Simulation summary

We ran PET-MAD-S 1.6 (machine-learned potential) on Cs2Pd2PtS4 (Fmmm) and found that its average volume per atom is 27.2 Å³/atom.

We ran PBE+D3(BJ) on CdZn3SeS2Te (Pmm2) and found that its average volume per atom is 23.9 Å³/atom.

When BaCa3Zr4O12 (P-42m) is calculated with r2SCAN (remark: doubtful), the reciprocal of the direction-averaged inverse hole effective mass is 1.112 m₀.

We ran PBEsol on a (11-20)-oriented TiCrSb2 surface (P-3m1) (8.1 Å thin film) and found that its mean nearest-neighbour distance is 2.680 Å, its separation of the film's two opposite outermost atomic planes is 6.267 Å and its smallest interatomic separation is 2.659 Å.

We ran PET-MAD-S 1.6 (machine-learned potential) on BaSrSi2N4 (Cmc21) and found that its isotropic aggregate VS is 2.559 km s⁻¹ and its ΘD (elastic) is 351.6 K.

When the (0001) surface of SiSn (P63/mmc) (20.7 Å film, hydrogen-capped) is calculated with PBEsol, the VBM depth below vacuum is 4.46 eV.

When V_Mg⁰ (site 2 of 3) in Mg5ZnS6 (Cmmm) (simulation box of 24 atoms) is calculated with PBEsol (remark: doubtful: the moment doesn't fit the electron count, so bands are partly filled on this k-mesh), the M_tot per cell is 0.725 μ_B and the maximum local spin moment is 0.079 μ_B.

When As_Te in Pt2SSe2Te (Pm) (As doping level: 25%) is calculated with LDA, the electronic density of states near the Fermi level (within about 0.4 eV) is 0.279 states/eV per atom.

When K3S2O (P3) is calculated with LDA, the average volume per atom is 24.1 Å³/atom.

When Cu2InGaTe4 (I-4) is calculated with PBE, the theoretical energy gap between occupied and unoccupied states is 0.080 eV and the theoretical largest spacing between adjacent energy levels near the Fermi level is 0.358 eV. Experiment gives Cu2InGaTe4 (alloy, I-42d) a band gap of 1.27 eV (film, optical absorption).

When a (110)-oriented Fe2CoPd surface (P4/mmm) (3.8 Å thin film) is calculated with PBE, the electronic density of states near the Fermi level (within about 0.2 eV) is 0.860 states/eV per atom and the maximum local spin moment is 3.018 μ_B.

We ran PBEsol on the (10-10) surface of wurtzite CdTe (P63mc) (16.2 Å film) (remark: doubtful: it includes the strain energy of another functional's geometry) and found that its surface energy per unit area is 0.31 J/m².

When Zr_Y in YPtSb (F-43m) (substituted fraction x = 1/8) is calculated with PBE (remark: doubtful), the ΔE_sub is 1.20 eV.

When vacancy-ordered double perovskite Cs2SnCl6 is calculated with PBE, the formation energy per atom is -1.56 eV atom⁻¹.

We ran PBE0 on N_O (site 5 of 6) in ZrTiSi2O8 (Pm) (N doping level: 12.5%) (remark: doubtful) and found that its theoretical largest spacing between adjacent energy levels near the Fermi level is 3.619 eV.

When Ta_Ti (site 1 of 2) in WTi3O8 (Cmmm) (substituted fraction x = 1/6) is calculated with r²SCAN+rVV10 (remark: doubtful: it includes the strain energy of another functional's geometry), the ΔE_sub is 1.20 eV.

When the (010) surface of NbW (Cmmm) (6.8 Å film) is calculated with PET-MAD-S 1.6 (machine-learned potential), the surface energy per unit area is 2.85 J/m².

We ran PBE on the (110) surface of SrPdPtAs2 (P4/nmm) (8.9 Å film) and found that its theoretical band gap Eg is 0.00 eV.

When Ga8Te4Se3S (P3m1) is calculated with PET-OMat-S+D3(BJ) (machine-learned potential), the formation energy per atom is -0.42 eV atom⁻¹.

When a (11-20)-oriented ordered In0.5Ga0.5P surface (P3m1) (4.0 Å thin film) is calculated with PBEsol, the VBM depth below vacuum is 5.69 eV.

We ran PW91 on a (001)-oriented gamma-LiAlO2 surface (9.4 Å thin film) and found that its conduction band minimum below the vacuum level is 2.50 eV.

When CaC2-II (C2/c) is calculated with PET-MAD-S 1.6+D3(BJ) (machine-learned potential), the formation energy per atom is -0.19 eV atom⁻¹. Measurements on CaC2 (α) find a formation enthalpy of -62.8 kJ/mol (298 K).

When V_Au⁰ in Na2AuSn (F-43m) (32-atom supercell, elemental reference states) is calculated with WC (remark: doubtful: it includes the strain energy of another functional's geometry), the formation energy E_f is 1.55 eV.

When a (010)-oriented CaMgSi surface (Pnma) (4.4 Å thin film) is calculated with PBEsol, the theoretical band gap Eg is 0.00 eV. As measured, bulk CaMgSi (Pnma) has a band gap of 0.26 eV (photoemission).